First-principles data

compound  symmetry  system  method  remark  result  measured
Mn₆O  P-31m  ε_[0001] = +1%, uniaxial  DFT-PBE  -  atomic volume 10.2 Å³ per atom  -
NaMnAs  P4/nmm  -  PET-OMat-S (machine-learned potential)  not the ground state  atomic volume 18.6 Å³ per atom  volume = 20.87 Å³/atom (diffraction)
LiC  P6₃/mmc  -  PET-OMat-S (machine-learned potential)  -  relative energy vs. the Immm polymorph 2061 meV atom⁻¹  -
LaPbAlTiO6  P42/mmc  -1% biaxial strain in the (001) plane  DFT-r2SCAN  -  perpendicular strain ε_⊥ along the (001) normal 0.853 %  -
Hf₂ZrC₂N  I4mm  -  PET-MAD-S 1.6 (machine-learned potential)  -  atomic volume 12.4 Å³ per atom  -
HfZrRuN₃  P-3m1  lattice parameters set to HfZrNbN₃ values  LAK  -  average DOS within approximately ±0.4 eV of the Fermi level 0.227 states/eV per atom  -
Ta₂O₅  Pmm2  -  DFT-PBE  -  conduction-band effective mass 0.57 m0  -
Ga₂AlBN₄  Cm  external pressure of 1.5 GPa  DFT-PBE  -  calculated bandgap 1.98 eV  -
Ni₄Si₃Ge  Pm  (010) plane strained biaxially by -0.75%  GFN1-xTB (tight binding)  doubtful: it relaxed to a cell whose proportions differ from the given one's by over 8%  energy difference ΔE with respect to the unstrained lattice 0.589 meV atom⁻¹; direction-averaged in-plane stress σ_ip (positive for tension) -0.939 GPa  -
In₂O₃  R3m  -  SevenNet-l3i5+D3(BJ) (machine-learned potential)  -  min. optical phonon freq. at Γ (imag. as negative) 87.83 cm^-1  -
GeSi₃  P3m1  (10-10) plane strained biaxially by -1%  Tersoff (force field)  without LO-TO splitting  highest-frequency Γ mode without LO–TO splitting 529 cm^-1  Si0.75Ge0.25 (diamond-type random alloy, Fd-3m): highest zone-centre phonon = 502 cm⁻¹ (film, 300 K, Raman scattering)
HfZrV₂S₈  P2/m  FM spin arrangement  PBE+D3(BJ)  -  a-axis length 5.929 Å; unit-cell parameter b 3.412 Å; unit-cell edge length c 11.14 Å; D_calc 4.628 g/cm^3; mean nearest-neighbor separation 2.412 Å; conventional-cell β 90.19 degrees  -
MgZnGe₂O₆  R3  ε_[11-20] = -2.4%, uniaxial  MACE-MPA-0 (machine-learned potential)  -  energy difference ΔE with respect to the unstrained lattice 4.682 meV atom⁻¹; uniaxial stress (+ tensile, − compressive) -6.089 GPa  -
CoNi₄Si₁₀  I4/m  -  DFT-r2SCAN  -  average DOS within approximately ±0.4 eV of the Fermi level 0.196 states/eV per atom  -
HfSSe  C2/m  external pressure of 4.5 GPa  r2SCAN+rVV10  -  atomic volume 21.7 Å³ per atom  -
Sn₃SiO₈  P2/m  -  PET-MAD-S 1.6+D3(BJ) (machine-learned potential)  -  atomic volume 10.9 Å³ per atom  -
WSe₃  P4/ncc  -  DFT-PBE  -  D_calc 5.325 g/cm^3; mean nearest-neighbor separation 2.366 Å; a-axis length 6.240 Å; mean radius of the first coordination shell around the selenium site 2.432 Å  -
Cd₂TiSnO₆  R3  (0001) plane strained biaxially by +2%  DFT-PBEsol  -  perpendicular strain ε_⊥ along the (0001) normal -2.076 %  -
ReMoO₆  P4/mmm  (001) plane strained biaxially by +0.8%  DFT-PBEsol  -  atomic volume 13.7 Å³ per atom  -
ReSeTe  P-3m1  -  r2SCAN+rVV10  -  average DOS within approximately ±0.2 eV of the Fermi level 0.731 states/eV per atom  -
ScGaAl2N4  Pm  +5.4% shear strain between [001] and [010]  PW91  doubtful  orientationally averaged effective hole mass (harmonic average) 2.529 m0  -
Sn4SSe3  Pm  +2% uniaxial strain along [001]  rev-vdW-DF2  -  calculated direct band gap 0.799 eV  unstrained Sn4SSe3 (alloy, Pnma): band gap = 0.99 eV (77 K)
Co6HfZr2Si6  C2/m  +3% biaxial strain in the (100) plane, other dimensions held  DFT-PBE  -  average DOS within approximately ±0.4 eV of the Fermi level 0.693 states/eV per atom; energy difference ΔE with respect to the unstrained lattice 29.77 meV atom⁻¹; direction-averaged in-plane stress σ_ip (positive for tension) 10.88 GPa  -
Ni3Bi4  C2/m  -  SevenNet-l3i5 (machine-learned potential)  -  atomic volume 21.2 Å³ per atom  -
MgZnO₂  I-42d  (100) plane strained biaxially by -0.5%  HSE06@PBE  -  calculated direct band gap 3.787 eV  MgZnO2 (alloy, P63mc): band gap = 4.5 eV (film)
In₃GaN₃As  Pm  ε_[100] = -2.4%, uniaxial  DFT-r2SCAN  -  average DOS within approximately ±0.2 eV of the Fermi level 0.093 states/eV per atom; energy difference ΔE with respect to the unstrained lattice 5.678 meV atom⁻¹; uniaxial stress (+ tensile, − compressive) -4.294 GPa  -
InAlO₃  R3c  (0001) plane strained biaxially by +1%  DFT-PBE  -  atomic volume 10.7 Å³ per atom  -
LuCo₄Sn₂  P4₂/mnm  -  DFT-PBE  -  largest atomic spin magnetic moment 1.370 Bohr magnetons  -
MgPd₆Au  P4/mmm  (110) in-plane biaxial strain of +4.5%, no out-of-plane cell relaxation  DFT-PBEsol  -  average DOS within approximately ±0.2 eV of the Fermi level 1.093 states/eV per atom; energy difference ΔE with respect to the unstrained lattice 63.02 meV atom⁻¹; direction-averaged in-plane stress σ_ip (positive for tension) 13.27 GPa  -
Zn₃SSeTe  Imm2  -  PET-OMAD-S (machine-learned potential)  without LO-TO splitting  highest-frequency Γ mode without LO–TO splitting 277 cm^-1  -
Ba2SrHf3O9  P4/mmm  -  DFT-HSE06  -  calculated direct band gap 5.419 eV  -
tetragonal MoO₂  -  ε_[001] = +3.6%, uniaxial  WC  -  largest atomic spin magnetic moment 1.393 Bohr magnetons  -